DFT results

formula  space group  system  functional  volume [Å³ per atom]  lab value
Co3NiFe4  Im-3m  [001] axis strained uniaxially by -4.5%  MACE-MPA-0 (machine-learned potential)  12  -
ordered CdS0.5Se0.5  P-4m2  P-4m2 atomic arrangement with 33% mixed pairs  r2SCAN meta-GGA  27  -
Cd3SeTe2  Imm2  (010) plane strained biaxially by +1.5%  r2SCAN meta-GGA  34  -
ordered InP0.5Sb0.5  P3m1  [0001] axis strained uniaxially by +1%  SevenNet-l3i5 (machine-learned potential)  32  -
La2ScFeO6  P4/mmm  pressurized to 9 GPa  PET-OMat-S (machine-learned potential)  12  -
ordered Zr0.25Ti0.75S2  C222  (001) plane strained biaxially by -0.5%  r2SCAN meta-GGA  21  -
CdZn3SeTe3  Pmm2  -  Stillinger-Weber (force field)  28  -
TiWO5  I4mm  -  DFT (PBEsol)  17  -
4H-SiC  P63mc  -2.4% biaxial strain in the (0001) plane  EDIP (force field)  10  unstrained SiC (24-layer polytype, R3m): volume = 10.37 Å³/atom (diffraction)
TaNb2N3  Cmmm  -  MACE-MPA-0 (machine-learned potential)  11  -
ordered Zn0.5Cd0.5Se  P3m1  (0001) plane strained biaxially by +3.6%  LDA+U  25  -
Ta2O5  Cmmm  -  PET-MAD-S 1.6+D3(BJ) (machine-learned potential)  14  Ta2O5 (Pmmm): volume = 12.73 Å³/atom (diffraction)